Calculations on CdSeTeZn (space group P3m1) (-4.5% biaxial strain in the (0001) plane) with r2SCAN+D3(BJ)+SOC (remark: doubtful: the gap is so narrow that the bands may be crossed or inverted) yield a calculated energy gap of 0.1 eV. With BEEF-vdW, we obtain for AlGaIn₂P₄ (space group P3m1) a calculated energy gap of 0.7 eV. Experimentally, Al0.25Ga0.25In0.5P (alloy, F-43m) has a band gap of 2.25 eV (disordered alloy, at direct-indirect crossover composition). With LDA (VWN), we obtain for antifluorite K₂O a calculated energy gap of 1.7 eV. With HSE06, we obtain for Sc3Pd2Ru (space group P4/mmm) a calculated energy gap of 0.0 eV. Calculations on GaHfV (space group Imma) with HSE06 yield a calculated energy gap of 0.0 eV. With r2SCAN+rVV10, we obtain for In₂Mg₆N (space group P4/mmm) a calculated energy gap of 0.0 eV. With HISS, we obtain for FLi (space group I4/mmm) a calculated energy gap of 10.4 eV. Experimentally, FLi (Fm-3m) has a band gap of 13.6 eV (direct). Calculations on ordered Ga₀.₂₅Al₀.₇₅N (space group R3̄m) (-2% biaxial strain in the (0001) plane) with MN15 yield a calculated energy gap of 6.9 eV. In experiments on Ga0.25Al0.75N (alloy, wurtzite, P63mc), the band gap is 5.25 eV (film, 300 K, deep-UV photoluminescence).